DFT results

| formula | symmetry | case | method | calculated E_g [eV] | lab value |
|---|---|---|---|---|---|
| ordered Ga0.2Al0.8P | I-4m2 | ε_biax = -1% in the (001) plane | AM05 | 1.40 | - |
| VAg3 | Pm-3m | -0.5% uniaxial strain along [111] | DFT-LDA | 0.00 | - |
| rutile TiO2 | - | ε_biax = -2% in the (001) plane | GW (G0W0 from PBE) | 3.18 | unstrained TiO2 (rutile, P42/mnm): band gap 3.0 eV (direct) |
| ordered AlAs0.875Sb0.125 | Pm | +2.4% strain along [010], no Poisson relaxation | GGA-PBEsol | 1.13 | - |
| AlIn2P2As | Imm2 | - | PBE0@PBE | 2.36 | - |
| wurtzite InP | P6_3mc | ε_biax = -2% in the (0001) plane | GW (G0W0 from PBE) | 1.40 | InP (P63mc): band gap 1.42 eV (nanostructure, 300 K, photoluminescence) |
| ordered ScIn0.5Ga0.5O3 | R3 | ε_biax = +0.5% in the (0001) plane | HSE | 4.58 | - |
| AlInScN3 | P3m1 | - | r²SCANh | 2.85 | - |
| Be2YN2Cl | P-6m2 | +1.6% biaxial strain in the (0001) plane, other dimensions held | HSE06@PBE | 2.63 | - |
| ordered In0.5Al0.5N | Pmn2_1 | at 4.5 GPa | HSE03 | 1.96 | In0.5Al0.5N (alloy, wurtzite, P63mc): optical gap 2.56 eV (film, sputtered on sapphire, degenerate n-type 10^20-10^21 cm-3, Burstein-Moss shifted) |
| ordered AlP0.25As0.25Sb0.5 | Cm | - | r²SCAN | 0.86 | - |
| ordered Ga0.5Al0.5N | P3m1 | ordering with P3m1 symmetry, 50% of pairs unlike | BLYP | 3.10 | - |
| ordered GaSe0.5S0.5 | P-6m2 | - | DFT-LDA | 0.81 | - |
| CdLi2SiO4 | C222_1 | - | HSE06@PBE | 4.42 | - |
| NbHfN2 | P4/mmm | [100] axis strained uniaxially by +1% | GGA-PBEsol | 0.00 | - |
| Ge2Si | P3m1 | +1.5% uniaxial strain along [11-20] | DFT-LDA | 0.18 | - |
| ordered Ga0.75Al0.25N | P3m1 | ε_biax = +2% in the (0001) plane | HSE06@PBE | 3.39 | Ga0.75Al0.25N (alloy): optical gap 4.2 eV (film, nanostructure, 10 K, approximate absorption edge, waveguide layer in GaN quantum dot heterostructure, photoluminescence excitation) |
| ordered SrHf0.5Zr0.5O3 | Fm-3m | at 10 GPa | r²SCANh | 5.07 | - |
| HgSnS2 | - | sheet | HSE | 1.09 | - |
| Ge3S2Se4 | P-3m1 | - | r²SCAN+D3(BJ) | 0.00 | - |
| NiO8Cl2 | - | ultrathin sheet | PBEsol+U | 3.60 | - |
| Na5RbS6 | Amm2 | ε_biax = -1.5% in the (010) plane | SCAN | 1.17 | - |
| Sn2NiCu5 | Amm2 | at 7.5 GPa | RPBE | 0.00 | - |
| ZnHgCdSe3 | Imm2 | - | HSE06@PBE | 0.97 | - |
| Sr2HgH6 | I4/mmm | on the lattice of Ba2HgH6 | HSE | 0.81 | - |
| WSTe | R3m | at 4 GPa | DFT-LDA | 0.31 | - |
| WTaN2 | P3m1 | - | GGA-PBE | 0.00 | - |
| MgB2Br8 | P-3m1 | - | PBEsol+D3 | 1.96 | - |
| ordered HfS0.25Se1.75 | P3m1 | ε_biax = +2% in the (0001) plane | HSE06@PBE | 1.41 | - |
| 6H-SiC | - | [0001] axis strained uniaxially by +1.5% | GGA-PBE | 1.96 | unstrained SiC (6H, P63mc): band gap 3.0 eV (300 K) |
| cubic CdS | F-43m | [001] axis strained uniaxially by -1% | HSE06@PBE | 2.00 | unstrained CdS (sphalerite, F-43m): band gap 2.42 eV (298 K) |
| TiGe | P4/nmm | - | DFT-LDA | 0.00 | - |